When KCr3S3 in P63/m is calculated with r2SCAN, the me* in the ab plane is 10 m0 and the electron m* (∥ c) is 0.47 m0. We ran r2SCAN+U on triclinic Li4Fe2SiO7 in P-1 and found that its mh* at 9° from [1−10] is 1.2 m0, its hole effective mass at 5 degrees from the direction perpendicular to the ab plane is 2.5 m0 and its mh* at 8° from [110] is 18 m0. We ran r2SCAN on MnPt5As in P4/mmm and found that its net magnetization is 0.50 T and its spin polarization ratio at the Fermi level is 21 %. When it is measured, the saturation moment per atom is 0.5059 μB (tetragonal MgPt5As-type, powder, 1.8 K, field-dependent magnetisation). When orthorhombic C9H8N2O7 in Fdd2 is calculated with HSE06, the calculated Eg^dir is 5.98 eV and the calculated Eg (with SOC) is 5.98 eV. When Ni2Pd2Pt in Immm is calculated with r2SCAN, the net magnetization is 0.48 T and the spin polarization ratio at the Fermi level is -76 %. When tetragonal Nb6VZn in I4/mmm is calculated with r2SCAN, the resistivity–mean free path product along the worst axis is 20.2 ×10⁻¹⁶ Ω m². We ran r2SCAN on 10M martensite Ni2MnGa in C2/m and found that its elastic tensor component C46 is -0.3 GPa. We ran r2SCAN+rVV10 on orthorhombic RbYbFeSe3 in Cmcm and found that its energy above the convex hull is 27 meV/atom, its cohesion energy is 4.07 eV per atom, its density is 5.50 g/cm3 and its DFT+SOC formation energy is -1.397 eV per atom. When Sr5Au4Ge in P4/mmm is calculated with r2SCAN, the principal EFG component Vzz at the Ge site is -9.57 ×10²¹ V/m², the asymmetry parameter of the electric field gradient at Ge is 0.00, the Ge NQCC (absolute value) is 45.4 MHz and the highest zero-field quadrupole resonance frequency of the Ge nuclei is 7.56 MHz. When VO2 in Pnma is calculated with HSE06, the calculated Eg^dir is 2.58 eV. We ran r2SCAN+rVV10 on monoclinic Y4Sb2PTe in P2/m and found that its shortest Y–P bond length is 2.90 Å, its shortest Y–Sb bond length is 2.99 Å and its shortest Y–Te bond length is 3.06 Å. When SnO in Pmn21 is calculated with r2SCAN+rVV10, the incompressibility is 21 GPa. In the lab, SnO (P4/nmm) shows a bulk modulus of 35 GPa.